Calculated properties

Cs<sub>3</sub>RbAu<sub>4</sub>O<sub>4</sub> [#44] was studied in r2SCAN meta-GGA, where its shear modulus (Hill average) equals 10.73 GPa, its Young's modulus (Hill average) equals 28.49 GPa, its energy of mixing from RbAuO and CsAuO in the I4/mmm structure equals 5.008 meV/atom, its Poisson's ratio (Hill average) equals 0.327, its longitudinal speed of sound in a polycrystal equals 2.439 km/s and its transverse speed of sound in a polycrystal equals 1.236 km/s.

La2YLuO6 [P21/c] was studied in DFT (PBEsol), where its shear modulus (Hill average) equals 67.42 GPa, its Young's modulus (Hill average) equals 175.8 GPa and its Poisson's ratio (Hill average) equals 0.304.

Within MACE-MPA-0 (machine-learned potential), Na<sub>3</sub>GaI<sub>4</sub> [#139] is found to have a shear modulus (Hill average) of 7.65 GPa, a Young's modulus (Hill average) of 19.87 GPa, an elastic constant C11 of 32.29 GPa, an elastic constant C12 of 9.47 GPa, an elastic constant C13 of 8.10 GPa and an elastic constant C33 of 32.08 GPa.

Rh<sub>3</sub>Sn [#69] was studied in PET-MAD-S 1.6 (machine-learned potential), where its shear modulus (Hill average) equals 82.35 GPa, its Young's modulus (Hill average) equals 218.0 GPa, its Poisson's ratio (Hill average) equals 0.324, its longitudinal speed of sound in a polycrystal equals 5.162 km/s, its transverse speed of sound in a polycrystal equals 2.637 km/s and its elastic Debye temperature equals 356.8 K.

Within MACE-MPA-0 (machine-learned potential), Zr2Pt2SnSi [R3m] is found to have a shear modulus (Hill average) of 56.04 GPa, a Young's modulus (Hill average) of 150.0 GPa, an elastic constant C11 of 231.2 GPa, an elastic constant C12 of 119.6 GPa, an elastic constant C13 of 112.3 GPa and an elastic constant C33 of 244.9 GPa.

Within Stillinger-Weber (force field), Cd2SeTe [I-42d] is found to have a shear modulus (Hill average) of 24.59 GPa, a Young's modulus (Hill average) of 62.94 GPa, an elastic constant C11 of 74.00 GPa, an elastic constant C12 of 34.73 GPa, an elastic constant C13 of 34.40 GPa and an elastic constant C33 of 73.01 GPa.

TaNb<sub>4</sub>Fe [#12] was studied in PET-OMat-S (machine-learned potential), where its shear modulus (Hill average) equals 37.16 GPa, its Young's modulus (Hill average) equals 104.4 GPa, its highest zone-centre vibration of the computed cell equals 234.1 cm⁻¹, its energy of mixing from Ta5Fe and Nb5Fe in the C2/m structure equals 15.34 meV/atom, its Poisson's ratio (Hill average) equals 0.405 and its longitudinal speed of sound in a polycrystal equals 4.860 km/s.

Within PET-OMat-S (machine-learned potential), Nb6AlGaC2 [Amm2] is found to have a shear modulus (Hill average) of 89.77 GPa, a Young's modulus (Hill average) of 230.4 GPa, a highest zone-centre vibration of the computed cell of 624.9 cm⁻¹, a Poisson's ratio (Hill average) of 0.284, a longitudinal speed of sound in a polycrystal of 6.329 km/s and a transverse speed of sound in a polycrystal of 3.479 km/s.

W<sub>3</sub>B<sub>2</sub> [#127] was studied in PET-MAD-S 1.6 (machine-learned potential), where its shear modulus (Hill average) equals 158.5 GPa, its Young's modulus (Hill average) equals 399.5 GPa, its elastic constant C11 equals 473.3 GPa, its elastic constant C12 equals 169.0 GPa, its elastic constant C13 equals 187.7 GPa and its elastic constant C33 equals 466.8 GPa.

Ti<sub>2</sub>Au<sub>2</sub>AlTl [#115] was studied in DFT (PBEsol), where its shear modulus (Hill average) equals 46.69 GPa, its Young's modulus (Hill average) equals 124.2 GPa, its energy of mixing from TiAuAl and TiAuTl in the F-43m structure equals -5.364 meV/atom, its Poisson's ratio (Hill average) equals 0.330, its longitudinal speed of sound in a polycrystal equals 4.254 km/s and its transverse speed of sound in a polycrystal equals 2.142 km/s.

Within PET-OMat-S (machine-learned potential), Ca6Mg2N [Fm-3m] is found to have a shear modulus (Hill average) of 10.66 GPa, a Young's modulus (Hill average) of 28.17 GPa, an elastic constant C11 of 31.95 GPa, an elastic constant C12 of 23.33 GPa, an elastic constant C44 of 19.22 GPa and a Poisson's ratio (Hill average) of 0.321.

Within MACE-MPA-0 (machine-learned potential), SrCuGe<sub>3</sub> [#42] is found to have a shear modulus (Hill average) of 17.81 GPa, a Young's modulus (Hill average) of 48.09 GPa, a Poisson's ratio (Hill average) of 0.350, a longitudinal speed of sound in a polycrystal of 3.618 km/s, a transverse speed of sound in a polycrystal of 1.737 km/s and an elastic Debye temperature of 211.5 K.

Within SevenNet-0 (machine-learned potential), TiRuRhIn [#216] is found to have a shear modulus (Hill average) of 16.11 GPa, a Young's modulus (Hill average) of 46.97 GPa, an elastic constant C11 of 220.0 GPa, an elastic constant C12 of 168.8 GPa, an elastic constant C44 of 11.69 GPa and a Poisson's ratio (Hill average) of 0.458.

IrCo4Ni3 [P3m1] was studied in MACE-MPA-0 (machine-learned potential), where its shear modulus (Hill average) equals 102.0 GPa, its Young's modulus (Hill average) equals 266.1 GPa, its elastic constant C11 equals 394.3 GPa, its elastic constant C12 equals 186.9 GPa, its elastic constant C13 equals 124.6 GPa and its elastic constant C33 equals 381.1 GPa.

CoNbGe<sub>2</sub> [#129] was studied in MACE-MPA-0 (machine-learned potential), where its shear modulus (Hill average) equals 85.56 GPa, its Young's modulus (Hill average) equals 219.9 GPa, its elastic constant C11 equals 262.4 GPa, its elastic constant C12 equals 135.3 GPa, its elastic constant C13 equals 135.7 GPa and its elastic constant C33 equals 207.6 GPa.

Ca<sub>2</sub>PoTe [#123] was studied in PET-MAD-S 1.6 (machine-learned potential), where its shear modulus (Hill average) equals 25.94 GPa, its Young's modulus (Hill average) equals 63.83 GPa, its energy of mixing from CaPo and CaTe in the Fm-3m structure equals 3.502 meV/atom, its Poisson's ratio (Hill average) equals 0.231, its longitudinal speed of sound in a polycrystal equals 3.791 km/s and its transverse speed of sound in a polycrystal equals 2.244 km/s.

Si<sub>2</sub>Ge [#96] was studied in PET-OMAD-S (machine-learned potential), where its shear modulus (Hill average) equals 44.95 GPa, its Young's modulus (Hill average) equals 110.2 GPa, its elastic constant C11 equals 163.3 GPa, its elastic constant C12 equals 32.35 GPa, its elastic constant C13 equals 37.18 GPa and its elastic constant C33 equals 85.86 GPa.

Sc<sub>4</sub>Ni<sub>2</sub>ZnGa [#166] was studied in PET-OMat-S (machine-learned potential), where its shear modulus (Hill average) equals 33.98 GPa, its Young's modulus (Hill average) equals 90.54 GPa, its elastic constant C11 equals 139.3 GPa, its elastic constant C12 equals 69.26 GPa, its elastic constant C13 equals 61.70 GPa and its elastic constant C33 equals 146.1 GPa.

In<sub>4</sub>AlP<sub>4</sub>Sb [#8] was studied in DFT (PBEsol) (remark: doubtful: it relaxed to a cell whose proportions differ from the given one's by over 8%), where its shear modulus (Hill average) equals 27.47 GPa, its Young's modulus (Hill average) equals 71.77 GPa, its elastic constant C11 equals 102.1 GPa, its elastic constant C12 equals 44.76 GPa, its elastic constant C13 equals 36.46 GPa and its elastic constant C33 equals 116.9 GPa.

Within PET-MAD-S 1.6+D3(BJ) (machine-learned potential), Mg<sub>2</sub>Ta<sub>4</sub>Se<sub>3</sub>S<sub>5</sub> [#6] is found to have a shear modulus (Hill average) of 54.47 GPa, a Young's modulus (Hill average) of 133.9 GPa, a highest zone-centre vibration of the computed cell of 401.6 cm⁻¹, an energy of mixing from MgTa2S4 and MgTa2Se4 in the Pnnm structure of 18.84 meV/atom, a Poisson's ratio (Hill average) of 0.230 and a longitudinal speed of sound in a polycrystal of 4.584 km/s.

Within SevenNet-l3i5 (machine-learned potential), Ni<sub>6</sub>GeTe<sub>2</sub> [#107] is found to have a shear modulus (Hill average) of 28.53 GPa, a Young's modulus (Hill average) of 78.28 GPa, an elastic constant C11 of 142.5 GPa, an elastic constant C12 of 70.14 GPa, an elastic constant C13 of 88.90 GPa and an elastic constant C33 of 135.0 GPa.

ZrTiCo<sub>2</sub>Ge<sub>2</sub> [#31] was studied in PET-OMat-S (machine-learned potential), where its shear modulus (Hill average) equals 76.45 GPa, its Young's modulus (Hill average) equals 196.7 GPa, its highest zone-centre vibration of the computed cell equals 295.5 cm⁻¹, its energy of mixing from ZrCoGe and TiCoGe in the Pnma structure equals 13.62 meV/atom, its Poisson's ratio (Hill average) equals 0.286 and its longitudinal speed of sound in a polycrystal equals 5.824 km/s.

Within EAM (force field), Zr<sub>4</sub>Co [#72] is found to have a shear modulus (Hill average) of 28.19 GPa, a Young's modulus (Hill average) of 77.95 GPa, a Poisson's ratio (Hill average) of 0.383, a longitudinal speed of sound in a polycrystal of 4.632 km/s, a transverse speed of sound in a polycrystal of 2.018 km/s and an elastic Debye temperature of 248.6 K.

When HgSe (F-43m) is measured, the shear modulus is 14.8 GPa (isotropic average of measured elastic constants) and the Poisson's ratio is 0.361 (isotropic average of measured elastic constants). When HgSe (zincblende, F-43m) is measured, the Debye temperature is 151 K (from elastic constants, low-temperature limit). Within r2SCAN meta-GGA, HgSe (mercury selenide) [#36] is found to have a shear modulus (Hill average) of 13.27 GPa, a Young's modulus (Hill average) of 36.56 GPa, a Poisson's ratio (Hill average) of 0.378, a longitudinal speed of sound in a polycrystal of 2.932 km/s, a transverse speed of sound in a polycrystal of 1.301 km/s and an elastic Debye temperature of 141.3 K.

In<sub>7</sub>GaAs<sub>6</sub>Sb<sub>2</sub> [#6] was studied in PET-OMat-S (machine-learned potential), where its shear modulus (Hill average) equals 23.70 GPa, its Young's modulus (Hill average) equals 60.57 GPa, its Poisson's ratio (Hill average) equals 0.278 and its Vickers hardness (empirical estimate) equals 3.579 GPa.

Li<sub>2</sub>ZnSiSe<sub>2</sub>Te<sub>2</sub> [#5] was studied in PET-MAD-S 1.6+D3(BJ) (machine-learned potential), where its shear modulus (Hill average) equals 17.70 GPa, its Young's modulus (Hill average) equals 45.83 GPa, its Poisson's ratio (Hill average) equals 0.295, its longitudinal speed of sound in a polycrystal equals 3.732 km/s, its transverse speed of sound in a polycrystal equals 2.014 km/s and its elastic Debye temperature equals 229.6 K.

Ca<sub>3</sub>PClBr<sub>2</sub> [#123] was studied in WC, where its shear modulus (Hill average) equals 26.53 GPa, its Young's modulus (Hill average) equals 65.47 GPa, its elastic constant C11 equals 99.30 GPa, its elastic constant C12 equals 14.02 GPa, its elastic constant C13 equals 12.16 GPa and its elastic constant C33 equals 93.95 GPa.

Li4Cd2Si2SeS5Te2 [P1] was studied in MACE-MPA-0 (machine-learned potential), where its shear modulus (Hill average) equals 15.54 GPa, its Young's modulus (Hill average) equals 40.37 GPa, its highest zone-centre vibration of the computed cell equals 488.6 cm⁻¹, its energy of mixing from Li2CdSiSe3Te and Li2CdSiS3Te in the Cm structure equals -0.494 meV/atom, its Poisson's ratio (Hill average) equals 0.299 and its longitudinal speed of sound in a polycrystal equals 3.928 km/s.

NaLuRhSb [#44] was studied in r2SCAN meta-GGA, where its shear modulus (Hill average) equals 46.18 GPa, its Young's modulus (Hill average) equals 119.5 GPa, its Poisson's ratio (Hill average) equals 0.294, its longitudinal speed of sound in a polycrystal equals 4.132 km/s, its transverse speed of sound in a polycrystal equals 2.232 km/s and its elastic Debye temperature equals 278.3 K.

CsRb<sub>2</sub>Ag<sub>3</sub>BiSb [#160] was studied in PET-MAD-S 1.6 (machine-learned potential), where its shear modulus (Hill average) equals 8.38 GPa, its Young's modulus (Hill average) equals 21.60 GPa, its highest zone-centre vibration of the computed cell equals 183.9 cm⁻¹, its energy of mixing from CsRb2Ag3Bi2 and CsRb2Ag3Sb2 in the R-3m structure equals -0.229 meV/atom, its Poisson's ratio (Hill average) equals 0.290 and its longitudinal speed of sound in a polycrystal equals 2.250 km/s.

Within SevenNet-l3i5 (machine-learned potential), FeCoPt [#187] is found to have a shear modulus (Hill average) of 94.73 GPa, a Young's modulus (Hill average) of 258.8 GPa, an elastic constant C11 of 567.2 GPa, an elastic constant C12 of 336.2 GPa, an elastic constant C13 of 172.6 GPa and an elastic constant C33 of 460.7 GPa.

Within SevenNet-l3i5 (machine-learned potential), CaTi2O4 [Cmcm] is found to have a shear modulus (Hill average) of 81.94 GPa, a Young's modulus (Hill average) of 212.6 GPa, a Poisson's ratio (Hill average) of 0.297, a longitudinal speed of sound in a polycrystal of 8.102 km/s, a transverse speed of sound in a polycrystal of 4.351 km/s and an elastic Debye temperature of 651.4 K.